{"formula": "Ga2NiCo2CuFe2", "sg": "#115", "xc": "rev-vdW-DF2", "remark": "doubtful: it includes the strain energy of another functional's geometry", "formation energy [eV per atom]": -0.13}
{"formula": "Ni2SrGe", "sg": "#59", "xc": "DFT-r2SCAN", "formation energy [eV per atom]": -0.43}
{"formula": "VCaSrO3", "sg": "#13", "case": "2/2 superlattice", "xc": "r²SCAN+D3(BJ)", "remark": "not the ground state; doubtful: it includes the strain energy of another functional's geometry", "formation energy [eV per atom]": -2.77}
{"formula": "cubic Laves phase LaAl2", "sg": "Fd-3m", "xc": "DFT (LDA)", "formation energy [eV per atom]": -0.51, "lab value": "formation enthalpy = -36 kcal/mol (298 K)"}
{"formula": "ZnSc3N", "sg": "#221", "xc": "rSCAN", "remark": "doubtful: it includes the strain energy of another functional's geometry", "formation energy [eV per atom]": -1.12}
{"formula": "ZnY3Mg2", "sg": "#164", "xc": "DFT-HSE06", "remark": "doubtful: it includes the strain energy of another functional's geometry", "formation energy [eV per atom]": -0.21}
{"formula": "InHfN2", "sg": "#123", "case": "3/3 superlattice", "xc": "DFT-r2SCAN", "formation energy [eV per atom]": -0.86}
{"formula": "InFe2S2", "sg": "#139", "xc": "vdW-DF2", "remark": "doubtful: it includes the strain energy of another functional's geometry", "formation energy [eV per atom]": -0.17}
{"formula": "MgSr3Se4", "sg": "#123", "xc": "SCAN+rVV10", "remark": "doubtful: it includes the strain energy of another functional's geometry", "formation energy [eV per atom]": -2.03}
{"formula": "Ir4ZrY3", "sg": "#123", "xc": "MS0", "remark": "doubtful: it includes the strain energy of another functional's geometry", "formation energy [eV per atom]": -0.76}
{"formula": "MoCo3Pt4", "sg": "I4/mmm", "xc": "DFT-PBEsol", "formation energy [eV per atom]": -0.13}
{"formula": "cubic perovskite strontium metasilicate", "xc": "SCAN", "remark": "doubtful: it includes the strain energy of another functional's geometry", "formation energy [eV per atom]": -3.07, "lab value": "SrSiO3 (C2/c): formation enthalpy = -1633 kJ/mol (298 K, Kubaschewski's thermochemical tables)"}
{"formula": "AlNiCoZrY", "sg": "#25", "case": "1/1 superlattice", "xc": "TM", "remark": "doubtful: it includes the strain energy of another functional's geometry", "formation energy [eV per atom]": -0.40}
{"formula": "Al2Pt2Rh", "sg": "#65", "xc": "DFT-r2SCAN", "formation energy [eV per atom]": -0.98}
{"formula": "Co3Nb2Si", "sg": "#194", "xc": "DFT-PBEsol", "formation energy [eV per atom]": -0.53}
{"formula": "RuNiSrSiGe", "sg": "#44", "case": "3/3 superlattice", "xc": "SevenNet-0 (machine-learned potential)", "formation energy [eV per atom]": -0.61}
{"formula": "ordered Zr0.5Ti0.5Si", "sg": "#47", "xc": "DFT-PBEsol", "formation energy [eV per atom]": -0.60}
{"formula": "Ni2CoMo", "sg": "#123", "xc": "RPA@PBEsol", "remark": "doubtful: it includes the strain energy of another functional's geometry", "formation energy [eV per atom]": 0.11}
{"formula": "L12 Ni3Pt", "sg": "#221", "xc": "RPA@PBEsol", "remark": "doubtful: it includes the strain energy of another functional's geometry", "formation energy [eV per atom]": -0.09}
{"formula": "InTlNb6", "sg": "#115", "case": "2/2 superlattice", "xc": "DFT-r2SCAN", "formation energy [eV per atom]": 0.04}
{"formula": "Rh2Ti", "sg": "#12", "xc": "DFT-PBEsol", "formation energy [eV per atom]": -0.69}
{"formula": "CuIr2Ti", "sg": "#123", "xc": "MS-PBEl", "remark": "doubtful: it includes the strain energy of another functional's geometry", "formation energy [eV per atom]": -0.53}
{"formula": "ordered Co2FeAl0.5Ga0.5", "sg": "#123", "case": "1/1 superlattice", "xc": "DFT-PBEsol", "formation energy [eV per atom]": -0.30}
{"formula": "HfTiTe4", "sg": "C2/m", "xc": "HSE06+D3(BJ)", "remark": "doubtful: it includes the strain energy of another functional's geometry", "formation energy [eV per atom]": -0.86}
{"formula": "2H-TaS2", "sg": "P63/mmc", "xc": "rVV10", "formation energy [eV per atom]": -1.15, "lab value": "formation enthalpy = -354 kJ/mol (powder, Kubaschewski's thermochemical tables)"}
{"formula": "GaCoFeGe", "sg": "#129", "case": "1/1 superlattice", "xc": "BEEF-vdW", "remark": "doubtful: it includes the strain energy of another functional's geometry", "formation energy [eV per atom]": -0.07}
{"formula": "NiAs-type CuSn", "xc": "DFT-r2SCAN", "formation energy [eV per atom]": 0.01}
{"formula": "ordered ZrIn0.5Ga0.5", "sg": "#65", "xc": "DFT-r2SCAN", "formation energy [eV per atom]": -0.47}
{"formula": "Ta2MoWN2", "sg": "P4mm", "case": "1 + 1 superlattice", "xc": "mBEEF", "remark": "doubtful: it includes the strain energy of another functional's geometry", "formation energy [eV per atom]": -0.73}
{"formula": "ordered W0.5Mo0.5Rh", "sg": "#123", "xc": "WC", "remark": "doubtful: it includes the strain energy of another functional's geometry", "formation energy [eV per atom]": -0.18}
{"formula": "Sn2Ir", "sg": "#225", "xc": "DFT-HSE06", "remark": "doubtful: it includes the strain energy of another functional's geometry", "formation energy [eV per atom]": -0.39}
{"formula": "ordered Mg0.5Zn0.5Se", "sg": "#65", "case": "1/1 superlattice", "xc": "MACE-MPA-0+D3(BJ) (machine-learned potential)", "formation energy [eV per atom]": -0.90}